With MACE-MPA-0 (machine-learned potential), we obtain for Al4NPAs2 [No. 8] a volume per atom of 18.8 A^3/atom.

With PET-OMat-S (machine-learned potential), we obtain for GeBiGaSe4 [I-4m2] a volume per atom of 25.4 A^3/atom.

Calculations on Cd4Zn2Se3Te3 [Cm] (-3.6% uniaxial strain along [010]) with PET-OMAD-S+D3(BJ) (machine-learned potential) yield a volume per atom of 27.6 A^3/atom.

With SCAN, we obtain for cubic double perovskite Ba2CaMoO6 a volume per atom of 14.8 A^3/atom. Experimentally, it has a volume of 14.71 Å³/atom (diffraction).

With r2SCAN+rVV10, we obtain for CdO [No. 225] a volume per atom of 13.0 A^3/atom. When it is measured, the volume is 12.94 Å³/atom (diffraction).

Calculations on GaAlSb2 [No. 160] ((0001) plane strained biaxially by -1%) with PET-OMAD-S+D3(BJ) (machine-learned potential) yield a volume per atom of 27.5 A^3/atom.

Calculations on Zr2Ni [I4/mcm] (+1.2% biaxial strain in the (001) plane) with EAM (force field) yield a volume per atom of 18.0 A^3/atom. As measured, unstrained Zr2Ni (I4/mcm) has a volume of 18.47 Å³/atom (diffraction).

With SCAN, we obtain for HAlO2 [Pmn21] (at 5 GPa) a volume per atom of 6.8 A^3/atom. As measured, HAlO2 (Pmn21) at ambient pressure has a volume of 7.05 Å³/atom (diffraction).